First-principles data

## Heusler Cu2TiIn
DFT (r2SCAN) results
volume: 15 Å³ per atom
experimental value: volume = 15.05 Å³/atom (diffraction)

## Na4Si5N8 (C2, no. 5)
a learned potential, on a structure that the potential relaxed and DFT didn't results
volume by a learned potential, on a structure that it relaxed and DFT didn't: 10.83 Å³ per atom
formation energy by a learned potential, on a structure that it relaxed and DFT didn't: -1.006 eV per atom
energy above rivals by a learned potential, on a structure that it relaxed and DFT didn't: 39 meV per atom

## LiCrTaO4 (Imma, no. 74)
hybrid DFT (HSE06) results
calculated least direct gap: 1.92 eV

## MnVO3 (P1, no. 1)
DFT (r2SCAN) results
net moment: 0.0 μB per atom

## PbSnTe2 (R-3m, no. 166)
hybrid DFT (HSE06) results
calculated band gap: 0.7 eV

## quadruple perovskite TbCu3Fe4O12
r2SCAN+U results
remark: 4f moments left out
largest atomic moment: 3.90 μB
magnetisation: 0.00 T
lead of parallel spins over the best other order: -199 meV per magnetic atom

## chalcopyrite ZnGeAs2
r2SCAN+rVV10 results
shear modulus: 44 GPa
Young's modulus: 110 GPa

## TaV2B6 (P6/mmm, no. 191)
DFT (r2SCAN) results
volume: 8 Å³ per atom

## rock-salt BaO (Fm-3m)
HSEsol results
calculated least direct gap: 3.08 eV
density: 6.21 g/cm³
energy above competing phases: -492 meV/atom
experimental value: smallest direct gap = 3.98 eV (NaCl type, single crystal, 2 K, direct gap at X point), density = 6.09 g/cm³ (halite, calculated from molar volume)

## GdPtSi (Pnma, no. 62)
DFT (PBE) results
density: 10.96 g/cm³
energy above competing phases: -85 meV/atom
cohesive energy: 5.75 eV/atom
states at Fermi level: 0.49 per eV per atom

## EuZn2P2 (P-3m1, no. 164)
r2SCAN+rVV10 results
largest atomic moment: 6.77 μB
magnetisation: 0.84 T
size of the spin polarisation at Fermi level: 100 %
lead of parallel spins over the best other order: 4 meV per magnetic atom
experimental value: saturation moment per atom = 1.4 μB (trigonal anti-La2O3 (CaAl2Si2) type, single crystal, in a saturating field, magnetisation versus field)

## Ba3Ca2Cl9 (I-4m2, no. 119)
r2SCAN+rVV10 results
energy of formation: -2.7 eV per atom

## NaCuBr4 (P-1)
r2SCAN+rVV10 results
energy of formation: -0.7 eV per atom

## KLi2WO3F3 (R3, no. 146)
r2SCAN+rVV10 results
calculated band gap: 5.2 eV

## K3OsN3 (R-3c, no. 167)
r2SCAN+rVV10 results
volume: 22 Å³ per atom

## NpO2 (Fm-3m)
DFT (r2SCAN) results
largest atomic moment: 2.69 μB
magnetisation: 0.87 T
lead of parallel spins over the best other order: 11.9 meV per magnetic atom

## BaCdO2 (P3121, no. 152)
r2SCAN+rVV10 results
volume: 19 Å³ per atom
experimental value: BaCdO2 (Pnma): volume = 16.86 Å³/atom (diffraction)

## Rb2BaHfO4 (P2/c, no. 13)
DFT (r2SCAN) results
calculated band gap: 3.5 eV

## SrMn4O5 (P-1, no. 2)
r2SCAN+U results
density: 5.30 g/cm³
energy above competing phases: 62 meV/atom

## Sr4NiTaO8 (Imma, no. 74)
r2SCAN+U results
density: 6.15 g/cm³
energy above competing phases: -19 meV/atom

## Ca2Ni5B2 (R-3m)
DFT (PBE) results
calculated band gap: 0.0 eV

## PbP2O6 (P-1, no. 2)
r2SCAN+rVV10 results
density: 4.86 g/cm³
energy above competing phases: 33 meV/atom
cohesive energy: 5.22 eV/atom
experimental value: PbP2O6 (amorphous): density = 5 g/cm³ (melt-quenched glass)

## CsAgF5 (P4/nmm)
DFT (r2SCAN) results
density: 4.23 g/cm³
energy above competing phases: 31 meV/atom
cohesive energy: 2.80 eV/atom

## LaSnSi (Cmcm)
DFT (r2SCAN) results
density: 5.86 g/cm³
energy above competing phases: 65 meV/atom
cohesive energy: 4.60 eV/atom
states at Fermi level: 0.43 per eV per atom

## LuY2O4I (Cmc21, no. 36)
hybrid DFT (HSE06) results
net moment: 0.0 μB per atom

## Pb2MgF6 (Imm2, no. 44)
hybrid DFT (HSE06) results
energy of formation: -2.8 eV per atom

## GdSF (P4/nmm)
DFT (r2SCAN) results
density: 6.86 g/cm³
energy above competing phases: -38 meV/atom
cohesive energy: 5.93 eV/atom
experimental value: density = 6.85 g/cm³ (tetragonal PbFCl type, X-ray density)

## LiTiF4 (I41md, no. 109)
DFT (r2SCAN) results
density: 3.23 g/cm³
energy above competing phases: 14 meV/atom
cohesive energy: 5.11 eV/atom

## Li10CrSi3O14 (P1)
DFT (r2SCAN) results
density: 2.54 g/cm³
energy above competing phases: 6 meV/atom
cohesive energy: 5.13 eV/atom

## K2Ga2Ti3O10 (R3, no. 146)
DFT (r2SCAN) results
density: 4.20 g/cm³
energy above competing phases: 88 meV/atom
cohesive energy: 5.61 eV/atom

## ErAu2 (I4/mmm, no. 139)
DFT (PBE) results
energy of formation: -0.9 eV per atom

## double perovskite La2CoRuO6
r2SCAN+U results
volume: 12 Å³ per atom